Compound, Symmetry, System, Theory, Remark, Result, experiment
Sn₃N₂P₂, "P2₁/m, monoclinic", -, PBEsol, -, mean density of states in a window of roughly ±0.4 eV centred on E_F 0.070 states/eV per atom; Hill shear modulus 33.26 GPa; Young's modulus (Voigt–Reuss–Hill average) 83.28 GPa, -
HfZrTi2S8, Cmm2, +2% biaxial strain in the (001) plane, GFN1-xTB (tight binding), -, cell volume per atom 21 Å³/atom, -
tetragonal PbTiO3, P4mm, -, PBEsol, doubtful; without LO-TO splitting, highest Γ-point phonon frequency 652 cm^-1, "highest zone-centre phonon 626.8 cm⁻¹ (tetragonal perovskite, ceramic, 300 K, unpolarised Raman)"
Sc₂In₂AlN₅, "Imm2, orthorhombic", strained +2.25% in shear between [100] and [010], SevenNet-0 (machine-learned potential), -, strain energy 2.007 meV per atom; τ_shear 2.461 GPa, -
ordered Mg₀.₄Zn₀.₆O, "R3m, rhombohedral", under an applied pressure of 2 GPa, mBJ, -, electron band mass 0.39 m0, -
ScCu₃In₂O₆, "C2/m, monoclinic", +0.5% strain applied along the [010] axis, PBEsol, doubtful, directionally averaged hole effective mass (harmonic mean) 3.267 m0, -
Ti₃Nb₂C₂N₃, "Imm2, orthorhombic", -0.75% (001) biaxial strain, MACE-MPA-0 (machine-learned potential), -, cell volume per atom 10 Å³/atom, -
LuYAl₂O₆, "R32, rhombohedral", +1.5% (101̄0) biaxial strain, PBEsol, "doubtful: the cells may differ in a second way, such as a distortion that only some of them made, so their differences needn't come from the stated change", cell volume per atom 10 Å³/atom, -
Sn₃GeSi₂N₈, "Pm, monoclinic", +2% (001) biaxial strain, PBE, -, strain energy 7.252 meV per atom; average in-plane stress (σ_xx + σ_yy)/2 (tensile > 0) 4.175 GPa, -
iron ditelluride, "P3̄m1, trigonal", -, LDA, -, formation energy per atom 0.0 eV atom⁻¹, FeTe2 (Pnnm): formation enthalpy -17.2 kcal/mol (298 K)
3R-moly disulfide, "R3m, rhombohedral", under an applied pressure of 6 GPa, TPSS, -, calculated bandgap energy 0.4 eV, -
In3Ga3Se2STe3, -, sheet, PBEsol, doubtful, electron affinity 4.5 eV, -